{"formula": "Pd2S", "sg": "P-43m", "xc": "r2SCAN+rVV10", "volume [A^3/atom]": 16.8}
{"formula": "strontium hafnium selenide (SrHfSe3)", "sg": "Cmcm", "xc": "r2SCAN+rVV10", "volume [A^3/atom]": 25.4}
{"formula": "BaNiN", "sg": "Pnma", "xc": "r2SCAN", "volume [A^3/atom]": 19.9, "lab value": "volume 19.89 Å³/atom (diffraction)"}
{"formula": "ScHf2N", "sg": "P21/m", "xc": "r2SCAN", "volume [A^3/atom]": 17.4}
{"formula": "Cu15O12(AsO4)2", "sg": "P-1", "xc": "r2SCAN", "volume [A^3/atom]": 10.7}
{"formula": "Zn3BN3", "sg": "P21/c", "xc": "r2SCAN", "volume [A^3/atom]": 10.7}
{"formula": "Mg2ZrCr", "sg": "P4/nmm", "xc": "r2SCAN", "volume [A^3/atom]": 20.2}
{"formula": "ordered ZnTe0.5S0.5", "sg": "Pmn21", "xc": "r2SCAN+rVV10", "volume [A^3/atom]": 23.4}
{"formula": "SrMn2PtTe6", "sg": "P1", "xc": "r2SCAN", "volume [A^3/atom]": 31.5}
{"formula": "titanium oxynitrate (TiO(NO3)2)", "sg": "C2/m", "xc": "r2SCAN+rVV10", "volume [A^3/atom]": 12.3}
{"formula": "antimony telluride iodide (SbTeI)", "sg": "P3m1", "xc": "r2SCAN+rVV10", "volume [A^3/atom]": 36.4, "lab value": "SbTeI (C2/m): volume 34.63 Å³/atom (diffraction)"}
{"formula": "Ba5CAs2", "sg": "C2", "xc": "r2SCAN", "volume [A^3/atom]": 39.5}
{"formula": "BiSb2S5", "sg": "R-3m", "xc": "r2SCAN+rVV10", "volume [A^3/atom]": 26.7}
{"formula": "La2PdS5", "sg": "I4/mmm", "xc": "r2SCAN+rVV10", "volume [A^3/atom]": 21.2}
{"formula": "FePdF5", "sg": "C2/c", "xc": "r2SCAN+U", "volume [A^3/atom]": 13.4}
{"formula": "CuCoInO4", "sg": "Imma", "xc": "r2SCAN+U", "volume [A^3/atom]": 10.9}
{"formula": "Zr3MoN5", "sg": "P21/m", "xc": "HSE06", "volume [A^3/atom]": 11.6}
{"formula": "Ta5WAs3", "sg": "Pnnm", "xc": "r2SCAN", "volume [A^3/atom]": 16.7}
{"formula": "Pd2CoSb", "sg": "I4/mmm", "xc": "r2SCAN", "volume [A^3/atom]": 15.8}
{"formula": "SrCoSc2S6", "sg": "Pnma", "xc": "r2SCAN", "volume [A^3/atom]": 20.4}
{"formula": "tetragonal MnFeAs", "sg": "P4/nmm", "xc": "r2SCAN", "volume [A^3/atom]": 14.6, "lab value": "volume 14.00 Å³/atom (diffraction)"}
{"formula": "La2SbO5", "sg": "Immm", "xc": "r2SCAN+rVV10", "volume [A^3/atom]": 15.7}
{"formula": "SrCa2BiN3", "sg": "P4mm", "xc": "r2SCAN", "volume [A^3/atom]": 21.3}
{"formula": "Fe3CoRh2", "sg": "P-3m1", "xc": "r2SCAN+rVV10", "volume [A^3/atom]": 12.7}
{"formula": "Ta2NbO8", "sg": "P-1", "xc": "r2SCAN", "volume [A^3/atom]": 13.3}
{"formula": "TiSbTe4", "sg": "P3", "xc": "r2SCAN+rVV10", "volume [A^3/atom]": 31.0}
{"formula": "Cu2MoO5", "sg": "I41/a", "xc": "r2SCAN+U", "volume [A^3/atom]": 11.8}
{"formula": "IrMoO5", "sg": "C2/c", "xc": "r2SCAN+rVV10", "volume [A^3/atom]": 14.5}
{"formula": "Mn5PtAs2", "sg": "P4/nmm", "xc": "r2SCAN+rVV10", "volume [A^3/atom]": 15.4}
{"formula": "PrCuO3", "sg": "R-3c", "xc": "HSE06", "volume [A^3/atom]": 11.3}
{"formula": "CaSn2", "sg": "R-3m", "xc": "PBEsol", "volume [A^3/atom]": 30.5}
{"formula": "Ti2Co3CuGa2", "sg": "Pn-3m", "xc": "r2SCAN", "volume [A^3/atom]": 12.6}